Simulation summary

r²SCAN gives Cu2NiAsS4 in I-42m a unit-cell edge length a of 5.240 angstrom, a cell parameter along the c axis of 10.37 angstrom, a theoretical density of 4.538 g cm⁻³, an average nearest-neighbour interatomic distance of 2.222 angstrom and a minimum interatomic distance of 2.183 angstrom.
r²SCAN predicts that KAuI4O12 in P1 has a unit-cell edge length a of 5.745 angstrom, a b lattice parameter of 7.256 angstrom and a cell parameter along the c axis of 8.152 angstrom.
r²SCAN predicts that half-Heusler NaCdAs has a unit-cell edge length a of 6.551 angstrom, a theoretical density of 4.970 g cm⁻³, an average nearest-neighbour interatomic distance of 2.837 angstrom and a minimum interatomic distance of 2.837 angstrom.
r²SCAN predicts that a Bi_Cu center in Cu2ZnSnS4 in I-42m (1-in-10 replacement) has a unit-cell edge length a of 5.495 angstrom, a cell parameter along the c axis of 11.00 angstrom, a mean distance between the dopant and its 4 nearest neighbours of 2.700 angstrom and an atomic volume change ΔΩ/Ω_0 of 4.792 %.
r²SCAN predicts that an Au_Ag center in HfZrAg in P4/nmm (1-in-8 replacement) has a unit-cell edge length a of 3.150 angstrom, a cell parameter along the c axis of 12.62 angstrom, a mean distance between the dopant and its 12 nearest neighbours of 3.010 angstrom and an atomic volume change ΔΩ/Ω_0 of -0.018 %.
r²SCAN gives Pd7Au6Sn3 in P4/mmm a unit-cell edge length a of 4.028 angstrom and a cell parameter along the c axis of 16.61 angstrom.
r²SCAN gives a Zn_Ru center in L21 NbRu2Al (1-in-16 replacement) a unit-cell edge length a of 6.160 angstrom, a mean distance between the dopant and its 8 nearest neighbours of 2.678 angstrom and an atomic volume change ΔΩ/Ω_0 of 0.285 %.
As measured, ZnS (P63mc) has a = 3.821, c = 18.73 Å (6H). r²SCAN predicts that 6H-ZnS has a unit-cell edge length a of 3.805 angstrom and a cell parameter along the c axis of 18.69 angstrom.
r²SCAN gives Fe3Co4Ni5 in P2/m a unit-cell edge length a of 4.962 angstrom, a b lattice parameter of 3.547 angstrom and a cell parameter along the c axis of 7.787 angstrom.
Measurements on HoBi2O4Cl (P4/mmm) find a = 3.849, c = 8.885 Å (diffraction). GGA-PBEsol predicts that HoBi2O4Cl in P4/mmm has a unit-cell edge length a of 3.840 angstrom and a cell parameter along the c axis of 8.841 angstrom.
r²SCAN predicts that a Mg_In center in damiaoite (PtIn2) (1-in-16 replacement) has a unit-cell edge length a of 6.395 angstrom, a mean distance between the dopant and its 4 nearest neighbours of 2.775 angstrom and an atomic volume change ΔΩ/Ω_0 of -0.423 %.
GGA-PBEsol predicts that CoPt3Cu2 in Pmm2 has a unit-cell edge length a of 2.678 angstrom, a b lattice parameter of 3.703 angstrom, a cell parameter along the c axis of 8.041 angstrom, a theoretical density of 16.06 g cm⁻³, an average nearest-neighbour interatomic distance of 2.533 angstrom and a minimum interatomic distance of 2.493 angstrom.
r²SCAN predicts that Pd2AgCu5 in I4/mmm has a unit-cell edge length a of 5.404 angstrom and a cell parameter along the c axis of 7.195 angstrom.
r²SCAN gives Cu2AlS3 in Cm a unit-cell edge length a of 6.466 angstrom, a b lattice parameter of 11.15 angstrom, a cell parameter along the c axis of 3.651 angstrom, a theoretical density of 3.825 g cm⁻³, an average nearest-neighbour interatomic distance of 2.256 angstrom and an average bond length from Al to its 4 closest atoms of 2.267 angstrom.
r²SCAN predicts that Mg substituting for Co in Ca3ScCoO6 in R-3c (1 in 4) has a unit-cell edge length a of 9.260 angstrom, a cell parameter along the c axis of 10.61 angstrom, a mean distance between the dopant and its 6 nearest neighbours of 2.043 angstrom and an atomic volume change ΔΩ/Ω_0 of 3.675 %.
GGA-PBEsol gives an As_Te center (site 2 of 6) in a sheet of Bi5SbS3Te6 (1-in-12 replacement) a unit-cell edge length a of 4.183 angstrom, a b lattice parameter of 11.12 angstrom, a thickness t measured between outermost atomic centres of 7.583 angstrom, a mean distance between the dopant and its 6 nearest neighbours of 3.006 angstrom and a ΔA_atom/A_atom of -0.792 %.
r²SCAN gives a Ge_As center (4-fold site) in La2MnIr4As3 in P-4m2 (1-in-9 replacement) (remark: not the ground state) a unit-cell edge length a of 4.201 angstrom, a cell parameter along the c axis of 10.51 angstrom, a mean distance between the dopant and its 4 nearest neighbours of 2.557 angstrom and an atomic volume change ΔΩ/Ω_0 of 0.103 %.
r2SCAN+D3(BJ) predicts that a Se_S center (site 3 of 4) in TaNb2WS8 in P-6m2 (1-in-32 replacement) (remark: doubtful: the cells may differ in a second way, such as a distortion that only some of them made, so their differences needn't come from the stated change) has a unit-cell edge length a of 3.292 angstrom, a mean distance between the dopant and its 3 nearest neighbours of 2.573 angstrom and an atomic volume change ΔΩ/Ω_0 of 0.592 %.
r²SCAN gives a Ta_Nb center (next to 4 C and 2 N) in Ti3NbC2N2 in Pm (1-in-4 replacement) a unit-cell edge length a of 6.120 angstrom, a b lattice parameter of 4.325 angstrom, a cell parameter along the c axis of 6.844 angstrom, a mean distance between the dopant and its 6 nearest neighbours of 2.164 angstrom and an atomic volume change ΔΩ/Ω_0 of -0.061 %.
r²SCAN predicts that Hf2NbGe in P4/mmm has a unit-cell edge length a of 3.507 angstrom, a cell parameter along the c axis of 6.126 angstrom, a theoretical density of 11.51 g cm⁻³, an average nearest-neighbour interatomic distance of 2.904 angstrom and a minimum interatomic distance of 2.893 angstrom.
r²SCAN predicts that Pb3Cd3S5Se in P1 has a unit-cell edge length a of 4.058 angstrom, a b lattice parameter of 7.037 angstrom and a cell parameter along the c axis of 10.78 angstrom.
r²SCAN gives Al2MnWO8 in Cmmm a unit-cell edge length a of 6.215 angstrom, a b lattice parameter of 6.473 angstrom, a cell parameter along the c axis of 5.728 angstrom, a theoretical density of 6.064 g cm⁻³, an average nearest-neighbour interatomic distance of 1.884 angstrom and a minimum interatomic distance of 1.854 angstrom.
GGA-PBEsol predicts that a film, in (110) orientation, of Zr3Fe2Cu (~9 Å thick) has a unit-cell edge length a of 4.421 angstrom, a b lattice parameter of 9.696 angstrom, an average nearest-neighbour interatomic distance of 2.578 angstrom and a thickness t measured between outermost atomic centres of 6.758 angstrom.
GGA-PBEsol predicts that a Fe_Ni center (site 2 of 3) in Co3Pd2Ni3 in P3m1 (doped with 16.7% iron) has a unit-cell edge length a of 2.567 angstrom, a cell parameter along the c axis of 16.38 angstrom, a mean distance between the dopant and its 12 nearest neighbours of 2.562 angstrom and an atomic volume change ΔΩ/Ω_0 of 0.392 %.
r²SCAN predicts that a P_Te center in Rh2BiTe3 in P-3 (1-in-18 replacement) has a unit-cell edge length a of 7.829 angstrom, a cell parameter along the c axis of 5.671 angstrom, a mean distance between the dopant and its 3 nearest neighbours of 2.243 angstrom and an atomic volume change ΔΩ/Ω_0 of 0.344 %.
r²SCAN predicts that a Hf_Y center in YIrSi in Pnma (doped with 25% hafnium) has a unit-cell edge length a of 6.736 angstrom, a b lattice parameter of 4.142 angstrom, a cell parameter along the c axis of 7.467 angstrom, a mean distance between the dopant and its 16 nearest neighbours of 3.119 angstrom and an atomic volume change ΔΩ/Ω_0 of -3.058 %.
r²SCAN gives a P_O center (4-fold site) in YAlO3 in Pnma (doped with 4.17% phosphorus) a unit-cell edge length a of 5.345 angstrom, a b lattice parameter of 7.610 angstrom, a cell parameter along the c axis of 5.228 angstrom, a mean distance between the dopant and its 2 nearest neighbours of 2.215 angstrom and an atomic volume change ΔΩ/Ω_0 of 4.458 %.
r²SCAN gives Zn4Sn3SiP8 in C2 a unit-cell edge length a of 7.889 angstrom, a b lattice parameter of 11.12 angstrom, a cell parameter along the c axis of 7.892 angstrom, a theoretical density of 4.289 g cm⁻³, an average nearest-neighbour interatomic distance of 2.358 angstrom and a β (conventional cell) of 90.01 °.
GGA-PBEsol predicts that a (101) film of Ca3W2N6 (about 8 Å thick (on the ordered crystal's own axes)) has a unit-cell edge length a of 3.873 angstrom, a b lattice parameter of 19.90 angstrom, an average nearest-neighbour interatomic distance of 2.007 angstrom and a thickness t measured between outermost atomic centres of 7.543 angstrom.
r2SCAN+D3(BJ) gives Ta2Mo2SSe7 in Pm a unit-cell edge length a of 5.835 angstrom, a b lattice parameter of 3.366 angstrom and a cell parameter along the c axis of 12.80 angstrom.
r²SCAN predicts that an Au_Hg center (next to 4 Te) in CdHg2STe2 in Imm2 (1-in-10 replacement) has a unit-cell edge length a of 4.427 angstrom, a b lattice parameter of 4.496 angstrom, a cell parameter along the c axis of 19.05 angstrom, a mean distance between the dopant and its 4 nearest neighbours of 2.704 angstrom and an atomic volume change ΔΩ/Ω_0 of -1.138 %.
r²SCAN predicts that HfTi2C3 in I4/mmm has a unit-cell edge length a of 3.152 angstrom, a cell parameter along the c axis of 13.29 angstrom, a theoretical density of 7.803 g cm⁻³, an average nearest-neighbour interatomic distance of 2.149 angstrom and a minimum interatomic distance of 2.109 angstrom.